First-principles data

r²SCAN predicts that Gd4K6O9 (C2/m) has a volume of 17.4 Å³ per atom.

r²SCAN gives NbSBr (Imm2) a volume of 22.9 Å³ per atom.

r²SCAN predicts that Ga8Cr4Li (I4/mmm) has a volume of 16.1 Å³ per atom.

r²SCAN predicts that delafossite YCuO2 (R-3m) has a volume of 15.3 Å³ per atom.

r²SCAN predicts that InIrLa (P-62m) has a volume of 23.3 Å³ per atom.

r²SCAN predicts that Ir2KSi2 (I4/mmm) has a volume of 18.5 Å³ per atom.

r²SCAN+rVV10 gives molybdenum dihydride (P6_3mc) a volume of 6.9 Å³ per atom.

r²SCAN+rVV10 gives SnNa2P2 (Pnma) a volume of 23.2 Å³ per atom.

r²SCAN+rVV10 predicts that yttrium oxytelluride (I4/mmm) has a volume of 18.9 Å³ per atom.

r²SCAN gives NiAcGe2 (Cmcm) a volume of 21.0 Å³ per atom.

r²SCAN predicts that SnRhTh (P-62m) has a volume of 22.6 Å³ per atom.

r²SCAN+rVV10 gives cotunnite-type strontium chloride (Pnma) a volume of 25.3 Å³ per atom. In experiments on SrCl2 (Fm-3m), the volume is 28.23 Å³/atom (diffraction).

r²SCAN gives Cd2Rb10O7 (P-1) a volume of 25.6 Å³ per atom.

rev-vdW-DF2 predicts that SmSI (R-3m) has a volume of 32.5 Å³ per atom. Experimentally, SmSI (R-3m) has a volume of 32.42 Å³/atom (diffraction).

GGA-PBE predicts that ScZr3 (Pm-3m) has a volume of 23.2 Å³ per atom.

GGA-PBE predicts that ThIr2 (Fd-3m) has a volume of 19.1 Å³ per atom. In experiments on ThIr2 (Fd-3m), the volume is 18.73 Å³/atom (diffraction).

r²SCAN gives Ga4NiSc (Cmcm) a volume of 15.8 Å³ per atom.

r²SCAN gives layered lithium chromium oxide a volume of 8.7 Å³ per atom. In experiments on LiCrO2 (R-3m), the volume is 8.76 Å³/atom (diffraction).

r²SCAN+rVV10 gives TaLaO2F4 (P6_3/m) a volume of 14.3 Å³ per atom.

r²SCAN+D4 gives wurtzite aluminum antimonide a volume of 29.1 Å³ per atom. As measured, AlSb (F-43m) has a volume of 28.86 Å³/atom (diffraction).

r²SCAN+rVV10 gives MgSiCl (P-3m1) a volume of 23.9 Å³ per atom.

r²SCAN+rVV10 gives ReLiO2F4 (P-42_1m) a volume of 11.8 Å³ per atom.

r²SCAN+rVV10 gives K2BaO2 (P-3m1) a volume of 20.7 Å³ per atom.

r²SCAN+rVV10 predicts that Li3BiS4 (P63/mmc) has a volume of 18.6 Å³ per atom.

r²SCAN predicts that In2PdLa (Cmcm) has a volume of 23.9 Å³ per atom. As measured, it has a volume of 23.24 Å³/atom (diffraction).

r²SCAN+rVV10 predicts that BaCd2TeO6 (R3) has a volume of 13.7 Å³ per atom.

r²SCAN gives PaCF (R-3m) a volume of 14.7 Å³ per atom.

r²SCAN predicts that Ga3ZnAu2Pd2 (P1) has a volume of 15.5 Å³ per atom.

r²SCAN predicts that Pt3P2 (P6/mmm) has a volume of 20.0 Å³ per atom.

r²SCAN gives CaLuPd2 (Fm-3m) a volume of 20.5 Å³ per atom.

r²SCAN+rVV10 gives ScCI (C2/m) a volume of 21.5 Å³ per atom.

r²SCAN+rVV10 gives MgZnSe2 (Pna21) a volume of 24.2 Å³ per atom.